GGA-PBE run on La2PbSnO6 in R-3, #148 finished: minimum optical phonon frequency ω_min at the Γ point (imaginary modes negative) = 73.84 cm-1
MACE-MPA-0 (machine-learned potential) run on MoN in P63/mmc, #194 finished: volume = 9.9 Å3/atom [lab value: MoN (P63mc): volume = 10.01 Å³/atom (diffraction)]
GGA-PBE run on CsAu in Pm-3m, #221, -1.5% uniaxial strain along [111] finished: volume = 41.5 Å3/atom [lab value: unstrained CsAu (Pm-3m): volume = 38.71 Å³/atom (diffraction)]
TPSS run on MgCd2ZnS4 in Cm finished: computed Eg = 1.84 eV
GFN1-xTB (tight binding) run on InGa2P3 in Imm2 finished: volume = 23.4 Å3/atom
GGA-PBE run on As2Te3, two-dimensional (2D) nanosheet finished: directionally averaged hole effective mass (harmonic mean) = 0.309 m_e
GGA-PBEsol run on In2AlN3 in I-4m2, #119 finished: G_Hill = 68.25 GPa, Hill-averaged Young's modulus = 178.6 GPa, C11 = 272.0 GPa, C12 = 63.95 GPa, C13 = 130.3 GPa
EAM (force field) run on W6CoCu in Pm-3, #200 finished: bulk modulus = 261 GPa
LAK run on ordered Sb2Se1.5Te1.5, two-dimensional (2D) nanosheet, +4.5% biaxial strain in its plane (remark: doubtful) finished: IP = 5.20 eV
HSE06@PBE run on WMoS4, sheet, -1% biaxial strain in its plane finished: computed direct gap Eg,dir = 2.354 eV
SevenNet-l3i5 (machine-learned potential) run on CdPbTe2 in P3m1 finished: C11 = 35.30 GPa, C12 = 21.53 GPa, C13 = 20.47 GPa, C33 = 44.29 GPa, C44 = 0.34 GPa
PET-OMAD-S (machine-learned potential) run on ordered CuS0.5Te0.5 in P3m1, #156 finished: C44 = 11.68 GPa, ν_VRH = 0.433, isotropic aggregate VP = 3.874 km/s, aggregate shear-wave velocity VS = 1.332 km/s, Debye temperature (elastic) = 165.6 K